* tetragonal Zr4CP4 (space group I4/mmm): SevenNet-0 (machine-learned potential) (remark: without LO-TO splitting) top optical phonon 364 cm⁻¹
* monoclinic titanium platinum iridium silicide TiPt2IrSi4 (space group Pm): MACE-MPA-0 (machine-learned potential) energy of formation -0.6 eV per atom
* orthorhombic intermetallic MgY2NiLi (space group Cmmm): PET-OMat-S (machine-learned potential) volume 23 Å³ per atom
* tetragonal BaSrTi2O6 (BST50) (space group P4/mmm), +6.75% shear strain between [110] and [001]: GW (G0W0 from PBEsol) calculated band gap 3.0 eV [experiment: Ba0.5Sr0.5TiO3 (alloy, Pm-3m): optical gap 3.2 eV (film, spin-coated at 8000 rpm on Si, annealed at 850 C, Tauc plot from reflectance)]
* orthorhombic lead(II) chloride, +4.5% biaxial strain in the (001) plane: r2SCAN calculated band gap 4.1 eV [experiment: PbCl2 (Pnma): band gap 4.86 eV (probably a direct gap, at an unstated temperature, from optical spectra, on microcrystals embedded in NaCl)]
* YNbO4 (space group Cmmm), at 7.5 GPa: WC calculated smallest direct gap 2.489 eV [experiment: YNbO4 (C2/c) at ambient pressure: optical gap 4.4 eV (luminescence excitation spectrum)]
* tetragonal intermetallic TaOsHgZn (space group P4mm), at 8 GPa: PBE density of states within about 0.2 eV of the Fermi level 0.497 states/eV per atom, mean Fermi velocity 4.538 10⁵ m/s
* hexagonal WS2 (tungsten disulfide) (space group P6_3/mmc), on the lattice of WSe2: LDA (remark: without LO-TO splitting) top optical phonon 415 cm⁻¹ [experiment: WS2 (P63/mmc): highest zone-centre phonon 438 cm⁻¹ (at 300 K, by infrared reflectance, on a pressed pellet)]
* tetragonal intermetallic NiRh2 (space group I4/mmm): PBEsol volume 13 Å³ per atom
* 1T-titanium diselenide, -0.75% biaxial strain in the (0001) plane: LDA density of states within about 0.2 eV of the Fermi level 0.331 states/eV per atom, mean Fermi velocity 4.416 10⁵ m/s, energy relative to the unstrained cell 1.068 meV/atom, mean in-plane stress, positive in tension -1.114 GPa
* tetragonal silver yttrium indium telluride Ag2YInTe4 (space group I-4): r2SCAN (remark: doubtful) hole mass (harmonic mean over directions) 0.702 m_e
* hexagonal AlBNP (space group P-6m2): LDA (remark: without LO-TO splitting) top optical phonon 1054 cm⁻¹
* NbWS2Se2, ultrathin sheet, -0.75% biaxial strain in its plane: GFN1-xTB (tight binding) density of states within about 0.2 eV of the Fermi level 0.721 states/eV per atom, energy relative to the unstrained cell 0.851 meV/atom, mean in-plane stress, positive in tension -0.722 N/m
* Rb2WO4 (space group C2/m): PET-MAD-S 1.6+D3(BJ) (machine-learned potential) volume 20 Å³ per atom [experiment: volume 20.38 Å³/atom (diffraction)]
* Mg2GeSiO6 (space group Cc), +3.6% uniaxial strain along [010]: PBEsol hole mass (harmonic mean over directions) 4.007 m_e
* orthorhombic cadmium manganese selenide Cd3MnSe4 (space group Pmm2): r2SCAN+rVV10 mean electron mass 0.14 electron masses
* monoclinic W4S3Se4Te (space group Cm), +1.6% uniaxial strain along [010]: GFN1-xTB (tight binding) (remark: doubtful: it relaxed to a cell whose proportions differ from the given one's by over 8%) hole mass (harmonic mean over directions) 0.709 m_e, energy relative to the unstrained cell 2.643 meV/atom, uniaxial stress, positive in tension 2.839 GPa
* monoclinic indium gallium aluminum nitride InGaAlN3 (space group Cm), Cm order with 71% unlike pairs: PBEsol volume 12 Å³ per atom
* trigonal ytterbium magnesium antimonide YbMg2Sb2 (space group P-3m1): HSEsol (remark: 4f levels left out) calculated band gap 1.1 eV
* monoclinic YAlO3 (yttrium orthoaluminate) (space group Cm): rSCAN mean electron mass 0.79 electron masses
* trigonal ordered Cd0.5Zn0.5S (space group P3m1), +0.5% biaxial strain in the (0001) plane: LDA volume 21 Å³ per atom
* trigonal sodium iron gallium fluoride NaFeGaF6 (space group P321): PBE+U lattice constant a 9.014 Å, lattice constant c 4.915 Å
* monoclinic molybdenum chromium nitride Mo3CrN4 (space group C2/m), at 10 GPa: r2SCAN volume 9 Å³ per atom
* hexagonal calcium lead hydride CaPbH4 (space group P-6m2): PBE+D3(BJ) density of states within about 0.2 eV of the Fermi level 0.054 states/eV per atom